First-principles data

Within DFT (PBE), omega-Ta (remark: without LO-TO splitting) is found to have a top optical phonon of 147 cm⁻¹. Within PET-OMat-S+D3(BJ) (machine-learned potential), MgZnO2 in P4/mmm (remark: without LO-TO splitting) is found to have a top optical phonon of 508 cm⁻¹. Within DFT-LDA, L10 CuNi (-2.4% (001) biaxial strain) (remark: without LO-TO splitting) is found to have a top optical phonon of 301 cm⁻¹. Within MACE-MPA-0 (machine-learned potential), Ba2SnRuO6 in C2/m (remark: without LO-TO splitting) is found to have a top optical phonon of 565 cm⁻¹. Within vdW-DF2, PbTiCl6 in R3 (remark: without LO-TO splitting) is found to have a top optical phonon of 298 cm⁻¹. As measured, GaP (zincblende, F-43m) has a highest zone-centre phonon of 365 cm⁻¹ (quoted experimental phonon frequency). wurtzite GaP in No. 186 was studied in DFT (PBE) (remark: without LO-TO splitting), where its top optical phonon equals 354 cm⁻¹. orthorhombic GeSiO4 in No. 65 (-0.75% (001) biaxial strain) was studied in PET-OMat-S (machine-learned potential) (remark: without LO-TO splitting), where its top optical phonon equals 853 cm⁻¹. trigonal Al3As2Sb in No. 156 was studied in SevenNet-0+D3(BJ) (machine-learned potential) (remark: without LO-TO splitting), where its top optical phonon equals 342 cm⁻¹. trigonal BAl5N5P in No. 156 was studied in PET-OMAD-S (machine-learned potential) (remark: without LO-TO splitting), where its top optical phonon equals 893 cm⁻¹. hexagonal SiGe3 in No. 187 (uniaxial strain ∥ [1-100]: +2%) was studied in MACE-MPA-0 (machine-learned potential) (remark: without LO-TO splitting), where its top optical phonon equals 389 cm⁻¹. δ-VN was studied in PET-OMat-S (machine-learned potential) (remark: without LO-TO splitting), where its top optical phonon equals 350 cm⁻¹. Within DFT (PBE), rhombohedral ZnCaPI in No. 160 (remark: without LO-TO splitting) is found to have a top optical phonon of 286 cm⁻¹. Experimentally, BiSbSe2Te (R3m) has a highest zone-centre phonon of 186.6 cm⁻¹ (5 K, polarised Raman scattering). Within PBE+D3(BJ), rhombohedral BiSbSe2Te in No. 160 (remark: without LO-TO splitting) is found to have a top optical phonon of 181 cm⁻¹. Within r2SCAN meta-GGA, cubic Ta4GeC3 in No. 215 (remark: without LO-TO splitting) is found to have a top optical phonon of 671 cm⁻¹. Within DFT (PBE), rhombohedral Al4NP2As in No. 160 (remark: without LO-TO splitting) is found to have a top optical phonon of 662 cm⁻¹. Within DFT (PBEsol), an atomically thin sheet of HfSSe (remark: without LO-TO splitting) is found to have a top optical phonon of 309 cm⁻¹. Within SevenNet-0+D3(BJ) (machine-learned potential), rhombohedral ZrAl2BaO6 in No. 155 (remark: without LO-TO splitting) is found to have a top optical phonon of 777 cm⁻¹. Within DFT (PBEsol), rock-salt SnS in No. 225 (remark: without LO-TO splitting) is found to have a top optical phonon of 42 cm⁻¹. monoclinic PbSbS2Br in No. 12 was studied in DFT (PBEsol) (remark: without LO-TO splitting), where its top optical phonon equals 286 cm⁻¹. Within DFT (PBEsol), orthorhombic NbTa6C7 in No. 71 (remark: without LO-TO splitting) is found to have a top optical phonon of 665 cm⁻¹. orthorhombic Ni6FeMn in No. 25 was studied in MACE-MPA-0 (machine-learned potential) (remark: without LO-TO splitting), where its top optical phonon equals 271 cm⁻¹. Within LAK, ReO3-type WO3 (remark: without LO-TO splitting) is found to have a top optical phonon of 588 cm⁻¹. Within DFT (PBEsol), fluorite-type NiSi2 (1.5 GPa) (remark: without LO-TO splitting) is found to have a top optical phonon of 341 cm⁻¹. Within PET-MAD-S 1.6 (machine-learned potential), InGa2Sb3As2P4 in P1 (remark: without LO-TO splitting) is found to have a top optical phonon of 362 cm⁻¹.